Simulation summary

Crystal, Symmetry, System, Theory, Remark, Result, expt.
tetragonal AuLa2LiO2Te2, P-4m2, -, GW (G₀W₀@HSE06), -, calculated minimum direct band gap 2.630 eV, -
BaTi2O5, C2/m, at 12 GPa, hybrid DFT (HSE06), -, calculated minimum direct band gap 3.842 eV, -
BaCaO2, P4/nmm, -, DFT (PBEsol), -, calculated minimum direct band gap 2.142 eV, -
monoclinic C5H5Cl3Ti, P21/m, under an applied pressure of 1.5 GPa, DD-RSH-CAM, -, calculated minimum direct band gap 5.381 eV, -
Ca6SnSiO2, P4/mmm, -1.2% biaxial strain in the (110) plane, r²SCANh, -, calculated minimum direct band gap 0.433 eV, -
rhombohedral Lu2Se3, R-3m, lattice parameters set to Lu2S3 values, HSE06+D3(BJ), -, calculated minimum direct band gap 2.353 eV; median photon energy hν for optical transitions 5.634 eV, -
monoclinic CdZnSe4, P21/c, -, DFT (PBEsol), -, calculated minimum direct band gap 0.868 eV, -
monoclinic SnSr2O4, P21/c, under uniaxial strain of +1.6% in the [010] direction, hybrid DFT (HSE06), -, calculated minimum direct band gap 4.060 eV, "unstrained SnSr2O4 (Cmce): optical gap = 4.6 eV (roughly, at an unstated temperature, by optical absorption)"
rhombohedral Cd4MgS4Te, R3m, under uniaxial strain of +1.2% in the [0001] direction, hybrid DFT (HSE06), -, calculated minimum direct band gap 0.758 eV; ΔE vs. the undeformed cell 0.811 meV/atom; axial stress under uniaxial loading (tensile positive) 0.816 GPa, -
trigonal Li14P2N6O3, P-3, "biaxial ε_∥ = +1.2%, (0001) plane", HSE06@PBE, -, calculated minimum direct band gap 5.312 eV, -
monoclinic HgCs2S2, C2/m, -, MN12-SX, -, calculated minimum direct band gap 2.459 eV, -
PbCl2F, I4/mmm, -, hybrid DFT (HSE06), -, calculated minimum direct band gap 2.402 eV, -
rhombohedral KNbO3, R3m, -1% biaxial strain in the (10-10) plane, GW (G₀W₀@LDA), -, calculated minimum direct band gap 4.210 eV, -
hexagonal Ga2SrP2, P63/mmc, -, hybrid DFT (HSE06), -, calculated minimum direct band gap 1.163 eV; median photon energy hν for optical transitions 4.357 eV, -
monoclinic MgAgPS2O2, C2, -, DFT (PBEsol), -, calculated minimum direct band gap 2.993 eV, -
orthorhombic MoO3, Cmcm, under uniaxial strain of -2% in the [100] direction, rev-vdW-DF2, doubtful: the gap is so narrow that the bands may be crossed or inverted, calculated minimum direct band gap 0.902 eV, "MoO3 (orthorhombic alpha-MoO3, Pnma): smallest direct gap = 3.2 eV (nanostructure, diffuse reflectance spectroscopy)"
orthorhombic Ti2Br5F, Amm2, -, HSE06+D3, -, calculated minimum direct band gap 1.661 eV, -
Ga4Al3N3As4, Imm2, +1% biaxial strain in the (010) plane, hybrid DFT (HSE06), -, calculated minimum direct band gap 0.535 eV, -
monoclinic Sb2O3, P21/m, under an applied pressure of 6 GPa, HSE06+D3(BJ), -, calculated minimum direct band gap 3.264 eV, "Sb2O3 (orthorhombic, Pccn) at ambient pressure: optical gap = 3.3 eV"
monoclinic AuSrO2, C2/m, under uniaxial strain of -0.5% in the [010] direction, GW (G₀W₀@LDA), -, calculated minimum direct band gap 3.249 eV, -
AgY3As2Te2, P-4m2, -, LC-ωPBE, -, calculated minimum direct band gap 6.314 eV, -
orthorhombic CH3SnNO, Pnma, -, HSE06+D3(BJ), -, calculated minimum direct band gap 6.087 eV; direction-averaged hole mass m_h (harmonic mean) 3.989 m_0, -
monoclinic C18H10I2N2, P21/c, -, HSE06+D3, -, calculated minimum direct band gap 2.958 eV; direction-averaged hole mass m_h (harmonic mean) 2.315 m_0, -
HfWO5, C2/m, +1% uniaxial strain along [001], rSCAN, -, calculated minimum direct band gap 2.229 eV, -
orthorhombic Au2KPSe4, I222, -, hybrid DFT (HSE06), -, calculated minimum direct band gap 2.162 eV; direction-averaged hole mass m_h (harmonic mean) 0.619 m_0, -
monoclinic WCa2SeO8, P2/c, under uniaxial strain of +1.5% in the [100] direction, hybrid DFT (HSE06), -, calculated minimum direct band gap 5.828 eV; ΔE vs. the undeformed cell 0.764 meV/atom; axial stress under uniaxial loading (tensile positive) 1.385 GPa, -
tetragonal Bi4Pt4Zr2Hf, I-42m, +2.25% shear deformation between [100] and [001], DFT (PBEsol), doubtful: the gap is so narrow that the bands may be crossed or inverted, calculated minimum direct band gap 0.508 eV, -
tetragonal TaYO4, P-4m2, -, DFT (PBEsol), -, calculated minimum direct band gap 2.791 eV, TaYO4 (C2/c): band gap = 5.0 eV (transmittance)
ZrTiS4, P2/m, -1.5% biaxial strain in the (100) plane, M08-SO, -, calculated minimum direct band gap 3.487 eV, -
SiSn, P63mc, -, hybrid DFT (HSE06), -, calculated minimum direct band gap 0.733 eV, -
orthorhombic Zn8SSe2Te5, Pmm2, -, hybrid DFT (HSE06), -, calculated minimum direct band gap 1.687 eV, -
1T-PtS2, -, +4.5% shear deformation between [11-20] and [0001], optB86b-vdW, -, calculated minimum direct band gap 0.772 eV, -